Calculated properties

SrZnGa4 in P6/mmm by HSE06 => average DOS within approximately ±0.2 eV of the Fermi level 0.368 states/eV per atom
LaMn2AlGaGe in P4mm by r²SCAN (remark: doubtful: it relaxed to a cell whose proportions differ from the given one's by over 8%) => average DOS within approximately ±0.2 eV of the Fermi level 0.447 states/eV per atom, spin polarization ratio near the Fermi energy -5.58 %, largest local magnetic moment (spin contribution) 3.308 μB
TaAg2Cu3 in P4mm, under an applied pressure of 16 GPa by r²SCAN => average DOS within approximately ±0.2 eV of the Fermi level 0.465 states/eV per atom
BaZrCu in P4/nmm, in the BaZrPt lattice by HSE06 => average DOS within approximately ±0.2 eV of the Fermi level 0.975 states/eV per atom
Ta4V3 in P6/mmm by MS1 => average DOS within approximately ±0.2 eV of the Fermi level 0.974 states/eV per atom
LaAgTe in P4/nmm by PBEsol => average DOS within approximately ±0.2 eV of the Fermi level 0.266 states/eV per atom
CaNi2Ga in R-3m by HSE06 => average DOS within approximately ±0.2 eV of the Fermi level 0.501 states/eV per atom, mean Fermi speed 5.654 10⁵ m/s
BaN2 in I4/mmm by MS-B86bl => average DOS within approximately ±0.2 eV of the Fermi level 0.584 states/eV per atom, mean Fermi speed 5.204 10⁵ m/s
Ge7C3 in Imm2 by r²SCAN => average DOS within approximately ±0.2 eV of the Fermi level 0.086 states/eV per atom
BaPt2In2 in I4/mmm, under an applied pressure of 3 GPa by SG4 => average DOS within approximately ±0.2 eV of the Fermi level 0.566 states/eV per atom
CuAl2-type FeGe2, under an applied pressure of 9 GPa by PBEsol+SOC => average DOS within approximately ±0.2 eV of the Fermi level 0.480 states/eV per atom, largest local magnetic moment (spin contribution) 1.137 μB, largest orbital moment magnitude on any atom 0.020 μB; vs measured: FeGe2 (I4/mcm) at ambient pressure: ordered moment = 1.2 μB (for Fe)
Ir5Pt in Cmmm, +1% biaxial strain in the (001) plane by PBEsol => average DOS within approximately ±0.2 eV of the Fermi level 1.014 states/eV per atom, strain energy Es 5.462 meV atom⁻¹, mean in-plane stress (negative in compression) 5.953 GPa
TiCu2Sn in I4/mmm by PBEsol => average DOS within approximately ±0.2 eV of the Fermi level 0.742 states/eV per atom, mean Fermi speed 3.559 10⁵ m/s, shear modulus (VRH average) 25.27 GPa, Hill-averaged Young's modulus 70.96 GPa, C11 203.0 GPa, C12 80.68 GPa
ZnNS3 in C2/m by TASK => average DOS within approximately ±0.2 eV of the Fermi level 0.096 states/eV per atom
AuB in I4/mmm by BLYP => average DOS within approximately ±0.2 eV of the Fermi level 0.285 states/eV per atom, mean Fermi speed 9.660 10⁵ m/s
Mn3Mo in Immm, biaxially strained by -2.4% in the (001) plane by TM => average DOS within approximately ±0.2 eV of the Fermi level 1.147 states/eV per atom, mean Fermi speed 2.646 10⁵ m/s, spin polarization ratio near the Fermi energy 46.54 %, largest local magnetic moment (spin contribution) 1.718 μB
NbW2Mo2C5 in P3m1 by OFR2 => average DOS within approximately ±0.2 eV of the Fermi level 0.293 states/eV per atom
cubic ScN, +1.5% uniaxial deformation along [111] by LDA => average DOS within approximately ±0.2 eV of the Fermi level 0.035 states/eV per atom, strain energy Es 3.126 meV atom⁻¹, uniaxial stress σ (positive in tension) 6.222 GPa
LuCu4In in F-43m, biaxially strained by +1.2% in the (001) plane by PBEsol => average DOS within approximately ±0.2 eV of the Fermi level 0.114 states/eV per atom, strain energy Es 2.592 meV atom⁻¹, mean in-plane stress (negative in compression) 2.319 GPa
Lu3AgGa2 in P4/mmm by r²SCAN => average DOS within approximately ±0.2 eV of the Fermi level 0.574 states/eV per atom
W2TaMo3 in P4mm by HSEsol => average DOS within approximately ±0.2 eV of the Fermi level 0.366 states/eV per atom
NiAuAl2 in R3m by r²SCAN => average DOS within approximately ±0.2 eV of the Fermi level 0.458 states/eV per atom, mean Fermi speed 5.483 10⁵ m/s
V4AuCuC2 in P-6m2 by SOGGA11 => average DOS within approximately ±0.2 eV of the Fermi level 0.753 states/eV per atom
WV2S2Se4 in Cm by LDA => average DOS within approximately ±0.2 eV of the Fermi level 0.634 states/eV per atom, largest local magnetic moment (spin contribution) 0.000 μB